DFT results

Crystal & Space group & Method & Cell volume per atom [A^3/atom] & measured \\
\hline
tungsten iridium boride (W₃IrB₃) & Cmcm & r2SCAN meta-GGA & 11.1 & - \\
lithium radium nitride (LiRaN) & Pnma & r2SCAN+rVV10 & 19.6 & - \\
GeSb₂Se₄ & R3m & r2SCAN+rVV10 & 25.9 & - \\
ScMoReC3 & P63mc & r2SCAN meta-GGA & 10.6 & - \\
As₂Se₃ & C2/m & r2SCAN+rVV10 & 24.2 & volume 23.13 Å³/atom (diffraction) \\
lead titanium oxide (Pb₆TiO₈) & P2₁ & r2SCAN meta-GGA & 19.7 & - \\
BaBi6O & R-3m & r2SCAN meta-GGA & 34.6 & - \\
dysprosium nickel copper silicide (DyNiCuSi₂) & P4/nmm & r2SCAN meta-GGA & 15.1 & - \\
KAlTe2 & I-42d & r2SCAN+rVV10 & 35.2 & - \\
Cs₂Te₂S & Pnma & HSEsol & 38.8 & - \\
indium selenide (InSe) & Pnma & r2SCAN+rVV10 & 29.3 & - \\
cubic perovskite TaRbO₃ & - & r2SCAN meta-GGA & 13.1 & TaRbO3 (C2/m): volume 16.53 Å³/atom (diffraction) \\
tin tungsten oxide (Sn₄WO₁₁) & P1̄ & r2SCAN meta-GGA & 11.9 & - \\
W₅TeO₁₈ & P3̄ & r2SCAN+U & 12.7 & - \\
hafnium zirconium nitride (Hf₁₁Zr₇N₂₄) & Amm2 & HSE06 hybrid DFT & 11.9 & - \\
PF₃·2HF & P1 & r2SCAN+rVV10 & 12.3 & - \\